Simulation summary

According to DFT (r2SCAN), a substitutional silicon impurity at the tin site (SiSn) in chalcopyrite BeSnAs2 (1 in every 8 substituted) has a substitutional energy of 0.07 eV.

According to DFT (PBEsol), VNbC2 in P-6m2, #187 (remark: without LO-TO splitting) has a highest-frequency Γ mode without LO–TO splitting of 681 cm-1.

According to PET-OMat-S (machine-learned potential), CeFeSi in P4/nmm has a volume of 18.1 Å³ per atom.

According to DFT-LDA, a substitutional arsenic impurity at the selenium site (AsSe) in a sheet of FeSe (with 5.56% arsenic) (remark: doubtful) has an electronic DOS in a window of about ±0.4 eV centered on the Fermi energy of 0.804 states/eV per atom.

According to TPSS, a sheet of CrBr3 in R-3 (2 layers) has an IP of 6.43 eV.

At the DFT (PBE) level, Hg2ZnCdTe4 in I-42m, #121 shows a heat of formation of -0.33 eV/atom.

According to DFT (PBE), the (100) surface of PbSnS2 in C2/m, #12 (film 14.4 angstroms in thickness) has an E_surf of 0.40 J/m^2.

At the DFT (PBE) level, zinc-blende InAs in F-43m shows a volume of 30.0 Å³ per atom. In the lab, it shows a volume of 27.79 Å³/atom (diffraction).

According to BLYP, the (11-20) surface of VN in P63mc (7.4 Å film) has an electronic DOS in a window of about ±0.2 eV centered on the Fermi energy of 0.869 states/eV per atom.

According to PBE0, a substitutional iron impurity at the molybdenum site (FeMo) (site 3 of 4) in Mo4S5Se3 in P3m1, #156 (with 25% iron) (remark: doubtful: the moment doesn't fit the electron count, so bands are partly filled on this k-mesh) has a calculated E_LUMO − E_HOMO of 0.000 eV, a total magnetic moment per cell of 1.52 μB and a largest local spin magnetic moment μ_spin of 2.155 μB.

At the DFT-LDA level, the (110) surface of tetragonal MoB (film 5.5 angstroms in thickness) shows an avg. NN distance r_NN of 2.024 Å, a height difference between the highest and lowest nuclei in the film of 4.329 Å and a shortest interatomic distance of 1.788 Å.

At the PBE+D3(BJ) level, W3MoTeSe7 in Pm, #6 shows a W3MoTe8–W3MoSe8 mixing energy (Pm endmembers as reference) of -3.878 meV atom⁻¹.

At the DFT (PBE) level, the (11-20) surface of Cd2Hg2S3Se in P3m1, #156 (film 6.4 angstroms in thickness) shows an IP of 5.90 eV.

At the DFT (PBE) level, Ca4Se3SO12 in Pm, #6 shows a heat of formation of -1.95 eV/atom.

At the DFT (r2SCAN) level, a neutral silicon-site vacancy (VSi) in α-cristobalite SiO2 (24-site supercell, μ_Si at the Si-rich limit) (remark: doubtful: it includes the strain energy of another functional's geometry) shows a formation energy E_f of 16.91 eV.

At the DFT (PBE) level, the (100) surface of RuAl2 in I4/mmm, #139 (film 6.3 angstroms in thickness) shows an E_surf of 2.37 J/m^2.

At the DFT (PBE) level, a neutral As vacancy in In2Ga2AsP3 in R3m (32-atom cell, from the pure elements) shows a formation energy E_f of 1.81 eV.

At the PET-MAD-S 1.6 (machine-learned potential) level, Sn2AsI in R-3m, #166 shows a Hill-averaged shear modulus G_H of 16.92 GPa, a Hill-averaged Young's modulus of 43.97 GPa, a C11 of 59.90 GPa, a C12 of 21.15 GPa, a C13 of 28.42 GPa and a C33 of 53.11 GPa.

According to DFT (PBEsol), a (100) film of GaAl3 (about 13 Å thick ({211} on the underlying cubic axes), with In for the outermost Ga) has an electronic DOS in a window of about ±0.2 eV centered on the Fermi energy of 0.420 states/eV per atom.

According to PET-OMAD-S+D3(BJ) (machine-learned potential), In4Se3S in Cm has a B_0 of 35 GPa.

At the DFT (PBE) level, a (010) film of GaAl2As3 (t_film ≈ 12 Å, surface ∥ parent {110}_cubic, outermost As → Sb) shows an electron affinity of 3.99 eV.

At the DFT (PBEsol) level, the (10-10) surface of ReRu in R-3m (4.7 Å film) shows an avg. NN distance r_NN of 2.443 Å, a height difference between the highest and lowest nuclei in the film of 3.127 Å and a shortest interatomic distance of 2.371 Å.

According to DFT (r2SCAN), the (10-10) surface of PdCoO2 delafossite (film 6.6 angstroms in thickness) has an electronic DOS in a window of about ±0.2 eV centered on the Fermi energy of 0.396 states/eV per atom.

According to PET-OMat-S (machine-learned potential), the (110) surface of beta-brass (CuZn) in Pm-3m (10.5 Å film) has an E_surf of 1.12 J/m^2.

At the CHGNet 0.3.0 (machine-learned potential) level, the (11-20) surface of SrPbTe2 in R-3m (4.7 Å film) shows an E_surf of 0.23 J/m^2.

At the DFT (r2SCAN) level, the (0001) surface of beta-Si3N4 (film 7.3 angstroms in thickness) (remark: doubtful: it includes the strain energy of another functional's geometry) shows an E_surf of 3.04 J/m^2. In experiments on Si3N4 (phase not stated), the mean surface energy is 1.8 J/m² (clean powder).

At the RPBE level, a neutral B vacancy in a sheet of BN (32-atom cell) shows an IP of 5.78 eV.

At the DFT (PBEsol) level, the (010) surface of TaNbP2 in Pmm2, #25 (film 14.9 angstroms in thickness) shows an avg. NN distance r_NN of 2.481 Å, a height difference between the highest and lowest nuclei in the film of 13.27 Å and a shortest interatomic distance of 2.380 Å.

At the WC level, a sheet of MoSTe (remark: doubtful) shows an electron affinity of 4.09 eV.

According to DFT (PBE), the (10-10) surface of HfZr in R-3m, #166 (film 3.7 angstroms in thickness) has a calculated energy band gap of 0.00 eV.

According to PBE+D3(BJ), a substitutional iodine impurity at the selenium site (ISe) (site 3 of 3) in Pt2SSe3 in P3m1, #156 (with 16.7% iodine) has an electronic DOS in a window of about ±0.4 eV centered on the Fermi energy of 0.357 states/eV per atom.

According to DFT (r2SCAN), a neutral W vacancy in WMo2Si6 in C222 (36-atom cell) has a mean radial shift ⟨Δr⟩ of the defect's first neighbours (negative if inward) of -0.074 Å and a largest atomic shift in the host crystal of 0.122 Å.